1. triclinic Au<sub>4</sub>Ag<sub>3</sub>CdIn intermetallic (space group P1): r2SCAN volume per atom 18 Å³ per atom
2. hexagonal InBi intermetallic (space group P-6m2): rev-vdW-DF2 volume per atom 31 Å³ per atom; vs measured: InBi (P4/nmm): volume = 29.88 Å³/atom (diffraction)
3. orthorhombic NiCuAl intermetallic (space group Imma), at 1.5 GPa: EAM (force field) volume per atom 14 Å³ per atom
4. orthorhombic HfLaNO<sub>2</sub> (space group Pmma), at 5 GPa: PBEsol volume per atom 13 Å³ per atom
5. tetragonal Mn<sub>6</sub>ZnSnN<sub>2</sub> (manganese zinc tin nitride) (space group P4/mmm): r2SCAN volume per atom 13 Å³ per atom
6. tetragonal SSbY (space group P4/nmm): PET-OMAD-S (machine-learned potential) volume per atom 23 Å³ per atom
7. orthorhombic ordered Sn<sub>0.25</sub>Si<sub>0.75</sub> (space group Pmmn): r2SCAN volume per atom 23 Å³ per atom
8. monoclinic Cu<sub>4</sub>STe<sub>5</sub>Zr<sub>2</sub> (space group Cm), +4.5% biaxial strain in the (001) plane: PBEsol volume per atom 25 Å³ per atom
9. α-TeVO4 (space group P21/c): PET-OMat-S+D3(BJ) (machine-learned potential) volume per atom 13 Å³ per atom; vs measured: volume = 12.78 Å³/atom (diffraction)
10. tetragonal AlFe<sub>2</sub>InRh<sub>2</sub>Ti<sub>2</sub> (space group P-4m2): HSE06 volume per atom 14 Å³ per atom
11. trigonal PtAuSb<sub>2</sub> (platinum gold antimonide) (space group P-3m1): r2SCAN volume per atom 22 Å³ per atom
12. monoclinic ordered AlSe<sub>0.5</sub>S<sub>0.5</sub> (space group Cm): HSE06+D3 volume per atom 26 Å³ per atom
13. Hf6SnBi2 (space group P-62m), P-62m order with 50% unlike pairs: PET-MAD-S 1.6 (machine-learned potential) volume per atom 23 Å³ per atom
14. monoclinic HfSSe<sub>5</sub>Sn<sub>2</sub> (space group Cm): rev-vdW-DF2 volume per atom 26 Å³ per atom
15. cubic CdO (cadmium oxide) (space group Fm-3m), +2% biaxial strain in the (110) plane: HSE06 volume per atom 13 Å³ per atom; vs measured: unstrained CdO (Fm-3m): volume = 12.94 Å³/atom (diffraction)
16. monoclinic Lu<sub>4</sub>S<sub>4</sub>Te<sub>3</sub> (space group C2/m): r2SCAN volume per atom 26 Å³ per atom